First-principles data

lithium hydrogen fluoride in R-3m by DFT-PBE -> lowest ω_opt(Γ) (< 0 if imaginary) 148.6 cm⁻¹, average electronic part of the relative permittivity 1.898, direction-averaged n(0) 1.378, birefringence (ne − no) 0.099 [expt.: refractive index 1.408 (at 589 nm, greatest principal value)]
SnNiC2O6 in R-3 by DFT (r2SCAN) -> highest spin magnetic moment among all atomic sites 1.720 μ_B
Ti3MoCN3 in Amm2, -2% biaxial strain in the (001) plane by DFT-PBEsol -> a-axis lattice constant 2.935 Å, lattice constant b 5.878 Å, length of lattice vector c 8.616 Å, ρ 6.560 g/cc, ⟨dNN⟩ 2.053 Å, smallest first-neighbour distance of molybdenum 2.072 Å
wurtzite manganese mononitride by DFT-PBEsol -> E_f -0.38 eV atom⁻¹
V5Ga2Sn in Fmmm by DFT-PBE -> highest spin magnetic moment among all atomic sites 0.000 μ_B
Ru2NiAl3 in Pmmm by r2SCAN+rVV10 -> density of states within about 0.4 eV of the Fermi energy 0.316 states/eV per atom
NaLaHfZrO6 in I-4 by DFT-PBE -> V/N 13.6 A^3/atom
HfTiS2Se2 in C2, on the lattice of HfSnS2Se2 by HSEsol -> calculated Eg (direct) 2.447 eV
B2 TaRu by DFT-PBEsol -> density of states within about 0.2 eV of the Fermi energy 1.538 states/eV per atom, average Fermi velocity 3.215 10⁵ m/s
Hf2Zr3N5 in I4/mmm by DFT-PBEsol -> density of states within about 0.2 eV of the Fermi energy 0.320 states/eV per atom
rhombohedral barium metatitanate in R3m by r2SCAN0 -> calculated Eg 5.10 eV [expt.: BaTiO3 (perovskite, P4mm): band gap 3.3 eV (approximate)]
ScNbSi4 in I4/mmm by revTPSS -> calculated Eg 0.00 eV
CsPbIF2 in P4/mmm by DFT-PBE -> bulk modulus B0 25 GPa
SrAg2 in Imma, +2% biaxial strain in the (001) plane by SevenNet-l3i5 (machine-learned potential) -> V/N 27.1 A^3/atom [expt.: unstrained SrAg2 (Imma): volume 25.57 Å³/atom (diffraction)]
Zn5HgS6 in P3m1 by PET-OMat-S (machine-learned potential) -> E_f -0.68 eV atom⁻¹
Li4ZrTiSi2O10 in P4mm, +2.4% biaxial strain in the (001) plane by LAK -> orientationally averaged effective hole mass (harmonic average) 1.586 m₀, strain energy 7.646 meV atom⁻¹, average of the two in-plane principal stresses (tension taken as positive) 5.003 GPa
Zr4IrCu3 in P4/mmm by RPBE -> V/N 18.0 A^3/atom
platinum dialuminide in I4/mmm by EAM (force field) -> V/N 15.7 A^3/atom [expt.: PtAl2 (Fm-3m): volume 17.20 Å³/atom (diffraction)]
Sc3BSn in Pm-3m, on the lattice of Sc3BPb by DFT-PBE -> bulk modulus B0 77 GPa
Ti in R-3m by DFT-PBEsol -> ρ 4.752 g/cc, ⟨dNN⟩ 2.840 Å, a-axis lattice constant 2.891 Å, length of lattice vector c 20.80 Å, shortest Ti nearest-neighbor distance 2.840 Å [expt.: Ti (P63/mmc): density 4.5 g/cm³ (wire)]
SiPb in P63/mmc by SevenNet-l3i5 (machine-learned potential) -> arithmetic mean of the Voigt and Reuss shear moduli 8.54 GPa, modulus of elasticity (Hill average) 23.89 GPa, C11 40.06 GPa, C12 35.65 GPa, C13 37.67 GPa, C33 65.98 GPa
Cd4SeTe3 in Cm, +1.2% biaxial strain in the (100) plane by HSE06@PBE -> calculated Eg (direct) 1.138 eV
Mn3SeTe2 in P-3m1 by MACE-MPA-0 (machine-learned potential) -> arithmetic mean of the Voigt and Reuss shear moduli 26.55 GPa, modulus of elasticity (Hill average) 66.96 GPa, C11 80.81 GPa, C12 28.31 GPa, C13 31.75 GPa, C33 75.04 GPa
CsPbFBr2 in P4/mmm, -2.25% uniaxial strain along [110] by DFT (LDA) -> a-axis lattice constant 5.890 Å, length of lattice vector c 4.640 Å, ρ 5.357 g/cc, ⟨dNN⟩ 2.856 Å, smallest first-neighbour distance of bromine 2.945 Å, longest Br bond length in the first coordination shell 2.945 Å